DFT results

| crystal | symmetry | case | method | remark | result | expt. |
|---|---|---|---|---|---|---|
| InAlPAs | P3m1 | +1% biaxial strain in the (0001) plane, other dimensions held | PBE0@PBE | - | computed energy band gap 2.5 eV | - |
| NiRu | P4/mmm, No. 123 | in the unit cell of NiFe | PET-OMat-S (machine-learned potential) | - | Hill-averaged shear modulus GH 161.8 GPa; isotropic Young's modulus in the Voigt–Reuss–Hill (VRH) scheme 428.4 GPa; elastic modulus C11 604.7 GPa; elastic modulus C12 299.1 GPa; elastic modulus C13 335.9 GPa; elastic modulus C33 501.5 GPa | - |
| Cd3S2Se | P-3m1, No. 164 | biaxially strained by +1% in the (10-10) plane | r2SCAN | - | computed smallest direct gap 0.900 eV | - |
| cristobalite-type aluminium orthophosphate | I-4, No. 82 | - | GW (G0W0@PBE) | - | computed energy band gap 8.9 eV | AlPO4 (phase not stated): optical gap 8.1 eV |
| MoSe2 | - | sheet, +2% biaxial strain in its plane | LDA | - | E_strain 10.77 meV atom⁻¹; mean in-plane 2D stress (positive = tensile) 2.784 N/m | - |
| VCoNiSi3 | R3m, No. 160 | uniaxial [0001] strain of +1.2% | r2SCAN | - | computed energy band gap 0.0 eV | - |
| KCdSb | P4/nmm, No. 129 | - | WC | - | atomic volume 31 A^3/atom | - |
| W3S5Se | Cm, No. 8 | +3% equibiaxial strain in (001), other strain components zero | HSE06@PBE | - | computed smallest direct gap 1.103 eV | - |
| ZnAl | R-3m, No. 166 | biaxially strained by +3% in the (0001) plane | PBE | - | atomic volume 16 A^3/atom | - |
| LiSrGaP2 | I-4m2, No. 119 | uniaxial ε_[110] = +2%, ε⊥ = 0 | HSE06@PBE | - | computed smallest direct gap 1.540 eV | - |
| In3P2As | Pmm2, No. 25 | - | PET-OMat-S+D3(BJ) (machine-learned potential) | - | incompressibility 61 GPa | - |
| rutile germanium(IV) oxide | - | uniaxial [001] strain of +1.5% | HSE06@PBE | - | computed smallest direct gap 3.254 eV | unstrained GeO2 (rutile, P42/mnm): band gap 4.6 eV |
| α-TeVO4 | - | uniaxial [100] strain of +4.5% | PET-OMat-S (machine-learned potential) | - | atomic volume 14 A^3/atom | unstrained TeVO4 (P21/c): volume 13.41 Å³/atom (diffraction) |
| WTiS2Se2 | P3m1, No. 156 | at 1.5 GPa | rev-vdW-DF2 | - | atomic volume 19 A^3/atom | - |
| alpha-lithium aluminium oxide | R-3m, No. 166 | uniaxial ε_[0001] = +1%, ε⊥ = 0 | rigid-ion Morse (force field) | without LO-TO splitting | ω_max(Γ) 840 1/cm | - |
| MnPt3O8 | C2/m, No. 12 | biaxially strained by -1.5% in the (001) plane | PBE | - | maximum first-shell Pt–neighbour separation r_max 2.029 Å; strain component in the direction normal to (001) 1.842 % | - |
| Ta6NbC7 | R-3m, No. 166 | at 3 GPa | r2SCAN | - | lattice parameter a 3.152 Å; unit-cell parameter c 54.03 Å; theoretical density 13.53 g/cm3; average nearest-neighbor distance ⟨dNN⟩ 2.225 Å; distance from carbon to the closest atom in its first coordination shell 2.215 Å; maximum first-shell C–neighbour separation r_max 2.240 Å | - |
| ordered CdS0.8Se0.2 | R3m, No. 160 | biaxially strained by +1.6% in the (10-10) plane | Stillinger-Weber (force field) | - | E_strain 5.032 meV atom⁻¹; average in-plane stress (tensile positive) 1.951 GPa | - |
| Cs2AuYI6 | P4/mmm, No. 123 | - | PBEsol | doubtful | near-Fermi-level density of states (DOS, window half-width ≈ 0.2 eV) 0.073 states/eV per atom | - |
| WTiSi2 | P-6m2 | - | r2SCAN | - | lowest optical phonon frequency at Γ (imaginary shown as negative) 167.7 1/cm | - |
| CdHgTe2 | P3m1 | - | PBEsol | - | atomic volume 34 A^3/atom | - |
| MgZnO2 | P3m1 | +2% biaxial strain in the (0001) plane | GW (G0W0@PBE) | - | computed energy band gap 3.3 eV | MgZnO2 (alloy, P63mc): band gap 4.5 eV (film) |
| PtSbSe3 | C2/m | on the lattice of PtSbTe3 | PBEsol | doubtful | near-Fermi-level density of states (DOS, window half-width ≈ 0.2 eV) 0.234 states/eV per atom | - |
| YInGa2O6 | R32 | - | PBEsol | - | atomic volume 11 A^3/atom | - |